PdW3 (Pm-3n) was studied in DFT (r2SCAN), where its mean atomic volume equals 16 A^3/atom.

Within SevenNet-0 (machine-learned potential), Co6HfSc4Ti (I4/mmm) is found to have a mean atomic volume of 15 A^3/atom.

Pd2Sc2Zn (C2/m) was studied in MACE-MPA-0 (machine-learned potential), where its mean atomic volume equals 18 A^3/atom.

Within r²SCAN+SOC, IrRuSc2 (P4/mmm) is found to have a mean atomic volume of 16 A^3/atom.

Within PET-OMat-S (machine-learned potential), B8CaNb2Zr (Immm) is found to have a mean atomic volume of 10 A^3/atom.

AsBa2Li2P (P-6m2) was studied in DFT-PBEsol, where its mean atomic volume equals 26 A^3/atom.

Within DFT (r2SCAN), Ge2SiSn (Fmm2) is found to have a mean atomic volume of 26 A^3/atom.

Be4Te3Se (Amm2) was studied in AM05, where its mean atomic volume equals 22 A^3/atom.

Within DFT-PBEsol, GeHf (Pnma) is found to have a mean atomic volume of 18 A^3/atom.

C4SiTi2V (P3m1) (-1% uniaxial strain along [11-20]) was studied in DFT (r2SCAN), where its mean atomic volume equals 12 A^3/atom.

Experimentally, LaNi2Si (R-3m) has a volume of 17.63 Å³/atom (293 K, diffraction). LaNi2Si (R-3m) was studied in DFT-PBEsol, where its mean atomic volume equals 17 A^3/atom.

Within PET-OMat-S (machine-learned potential), Ti4WGa3 (P4/mmm) is found to have a mean atomic volume of 16 A^3/atom.